DFT results

At the PET-OMat-S (machine-learned potential) level, WRuCoAl (space group Pmmm) shows a heat of formation of -0.18 eV per atom.

According to SOGGA11, niobium(IV) oxide (NbO2) (space group Pa-3) has a heat of formation of -1.97 eV per atom. Measurements on NbO2 (I41/a) find a formation enthalpy of -796.2 kJ/mol (298 K).

At the MACE-MPA-0 (machine-learned potential) level, InPd2SnBi (space group C2/m) shows a heat of formation of -0.37 eV per atom.

According to PBEsol+D3, C10H5ClF2As2OS (space group P-1) (remark: doubtful: it includes the strain energy of another functional's geometry) has a heat of formation of -0.10 eV per atom.

At the SOGGA level, Ta3Nb3W4Mo4 (space group Amm2) (Amm2 chemical order, 67% hetero-pairs) (remark: doubtful: it includes the strain energy of another functional's geometry) shows a heat of formation of -0.06 eV per atom.

At the r2SCAN+D3(BJ)-ATM level, C4H12Br2CuN20 (space group P4nc) shows a heat of formation of -0.03 eV per atom.

According to r2SCAN, RuPdSi (space group P4/nmm) has a heat of formation of -0.33 eV per atom.

At the rVV10 level, Mg3La3Pt2Ag (space group P-62m) (remark: doubtful: it includes the strain energy of another functional's geometry) shows a heat of formation of -0.70 eV per atom.

According to r2SCAN+D3(BJ), LaZnAl2Si (space group I4mm) (remark: doubtful: it includes the strain energy of another functional's geometry) has a heat of formation of -0.49 eV per atom.

At the PET-OMat-S (machine-learned potential) level, Pd8Zn2Pb (space group C2/m) shows a heat of formation of -0.33 eV per atom.

According to SevenNet-l3i5 (machine-learned potential), BaSrIrO4 (space group Cmcm) has a heat of formation of -1.88 eV per atom.

At the LDA level, In7NP6 (space group R3m) (remark: doubtful: it includes the strain energy of another functional's geometry) shows a heat of formation of -0.14 eV per atom.

At the MACE-MPA-0 (machine-learned potential) level, FeNi4 (space group I4/m) shows a heat of formation of -0.06 eV per atom.

According to HSE06, YPd2Sb (space group P6_3/mmc) (remark: doubtful: it includes the strain energy of another functional's geometry) has a heat of formation of -1.11 eV per atom.

According to MACE-MPA-0 (machine-learned potential), Co3GaC (space group Pm-3m) has a heat of formation of -0.12 eV per atom.

At the PET-OMAD-S (machine-learned potential) level, zinc blende ZnS (space group F-43m) shows a heat of formation of -0.83 eV per atom. Experiment gives it a formation enthalpy of -206 kJ/mol (298 K, thermochemical tables).